Computed values

crystal; symmetry; system; functional; result; expt.
(01-12)-oriented rhombohedral Ti5C3As2 surface; R-3m; -; learned potential, on a structure that it relaxed and DFT didn't; E_ads of CO (MLIP energy and geometry, no DFT relaxation) -0.70 eV; -
(010)-oriented orthorhombic SiCH4Br surface; Pbca; -; r2SCAN; γ_surf 0.04 J m⁻²; -
tetragonal Sc2OsAl; P4/mmm; -; r2SCAN; formation energy per atom -0.56 eV atom⁻¹; -
NbSiO4; I41/amd; interstitial Na; r2SCAN; "E_bind (single Na interstitial) -2.01 eV; insertion voltage for a single Na atom -2.01 V; volume change on inserting one Na atom 12.4 Å^3; change in the cell's net magnetic moment due to a single sodium interstitial 1 Bohr magnetons"; -
cubic Ba2AuBi; Fm-3m; -; r2SCAN; calculated band gap 0.74 eV; -
Mn2GaC MAX phase; P63/mmc; -; r2SCAN; "max. atomic moment 2.38 Bohr magnetons; magnetic polarization J 0.00 T; absolute DOS spin polarization at EF 0.00 %; lowest energy among non-FM spin configurations, referenced to FM -21 meV per magnetic atom"; Mn2GaC (P63/mmc): ordered moment 1.51 μB (film, 150 nm, for Mn, 300 K, neutron diffraction)
anti-K2NiF4-type Ca4Bi2O; -; -; r2SCAN; volume 26.4 A^3/atom; -
Ag2ZnGeTe4; I-4; -; r2SCAN+rVV10; "elongation of the equilibrium crystal shape 1.05; flatness of the crystal's equilibrium form 1; Wulff-shape surface energy Σγ_hkl A_hkl/ΣA_hkl 0.435 J m⁻²; energy of formation of a 5 nm nanocrystal -0.077 eV atom⁻¹; sphericity of the Wulff shape 0.93"; -
monoclinic Na2MgHfO4; P2/m; -; QSGW with the vertex; "fundamental gap from vertex-corrected quasiparticle self-consistent GW 7.61 eV; Eg^dir (QSGW + vertex) 7.61 eV"; -
monoclinic Cd2Zn2TeSe3; C2; -; an optimally tuned hybrid with spin-orbit coupling; calculated band gap 2.07 eV; -
monoclinic AgBi5Nb4O18; Cm; -; HSE06; calculated Eg^dir 3.83 eV; -
rhombohedral Na5BrCl4; R-3m; -; r2SCAN; net magnetization 0.00 μB/atom; -
InSbTe2; R3m; -; r2SCAN+rVV10; bulk modulus B 25 GPa; -
orthorhombic Pb7Ti8SiO32; Fmm2; -; HSE06; "calculated electronic band gap Eg with SOC included 2.70 eV; density 7.07 g/cc; energy relative to the most stable decomposition products 123 meV/atom"; -
monoclinic BiInO4; P2/c; -; r2SCANh; volume 12.9 A^3/atom; -
monoclinic MgHg2Te3; Cc; -; r2SCAN+rVV10; formation energy per atom -0.44 eV atom⁻¹; -
HoIn; Pm-3m; -; r2SCAN; "density 9.02 g/cc; energy relative to the most stable decomposition products 13 meV/atom; density of states at the Fermi energy 0.46 per eV per atom"; -
(150)-oriented orthorhombic LaAgAl2 surface; Cmcm; -; r2SCAN; γ_surf 1.04 J m⁻²; -
monoclinic MgTi5N6; C2/m; dilute O solute; PBEsol; "heat of solution of oxygen on the nitrogen sublattice -4.15 eV; heat of solution of oxygen on the nitrogen sublattice at the solubility limit 1.39 eV; volume change per O atom substituting for N 0.6 Å^3"; -
monoclinic Ba2Y2O5; C2/m; -; r2SCAN; bulk modulus B 107 GPa; -
(110)-oriented cubic Mg3ZnSe4 surface; P-43m; -; r2SCAN+rVV10; γ_surf 0.61 J m⁻²; -
(01-12)-oriented trigonal Cr5Si surface; P-3m1; NM calculation; PBEsol; γ_surf 3.14 J m⁻²; -
tetragonal Ta3Ru5B2; P4/mbm; temperature: 1600; PET-MAD, by classical dynamics at 300 K; linear expansion coefficient α at 300 K from uMLIP molecular dynamics 7.7 10⁻⁶/K; -
monoclinic Ag3BiTe4; C2/m; -; r2SCAN+rVV10; formation energy per atom -0.08 eV atom⁻¹; -